DFT-r2SCAN run on CuFeO2 (P63/mmc), spins parallel (remark: doubtful: it relaxed to a cell whose proportions differ from the given one's by over 8%) finished: net magnetic moment = 1.25 μB/atom; vs observed: CuFeO2 (delafossite, rhombohedral, R-3m): saturation moment per atom 1.25 μB (powder, in a saturating field, 8 K, pulsed-field magnetization)
DFT-HSE06 run on Mn2CoGe (F-43m), at 4 GPa (remark: doubtful: the run may have ended in a false, metastable or unconverged electronic or spin state) finished: net magnetic moment = 2.25 μB/atom; vs observed: Mn2CoGe (F-43m) at ambient pressure: saturation moment per atom 0.7475 μB (polycrystal, 5 K, SQUID)
HSE12s run on YCrPt6 (P4/mmm) finished: net magnetic moment = 0.26 μB/atom
DFT-PBEsol run on Fe7Pt (Cmmm) finished: net magnetic moment = 2.06 μB/atom
MGGAC run on FeCo3Al2 (P4/mmm) finished: net magnetic moment = 0.88 μB/atom
DFT-HSE06 run on MnTiVO4 (Cm) finished: net magnetic moment = 0.41 μB/atom
DFT-PBEsol run on LiSc2OsO6 (P2_1/c) finished: net magnetic moment = 0.30 μB/atom
OFR2 run on CrMnPt4Al2 (P4/mmm) (remark: not the ground state) finished: net magnetic moment = 0.98 μB/atom
AM05+U run on GdBi2O4Cl (P4/mmm), -3% biaxial strain in the (001) plane, other dimensions held finished: net magnetic moment = 0.88 μB/atom
MS-PBEl run on NbCo (R-3m) finished: net magnetic moment = 0.73 μB/atom
TASK run on MnPtSe3S (Pm), parallel spins finished: net magnetic moment = 0.51 μB/atom
DFT-r2SCAN run on RuCo2NiAl2 (P3m1) finished: net magnetic moment = 0.42 μB/atom
DFT-PBEsol run on LaTa2Fe3 (P4/mmm), FM ordering finished: net magnetic moment = 0.00 μB/atom
WC run on BaVI4 (P2/m), uud state finished: net magnetic moment = 0.17 μB/atom
DFT-r2SCAN run on quaternary Heusler MnFeCoGa (F-43m), +1.5% biaxial strain in the (001) plane finished: net magnetic moment = 1.74 μB/atom; vs observed: unstrained MnFeCoGa (F-43m): saturation moment per atom 0.8 μB (5 K, SQUID magnetometry)
PBEsol+U run on EuHgPb (P6_3mc) finished: net magnetic moment = 2.35 μB/atom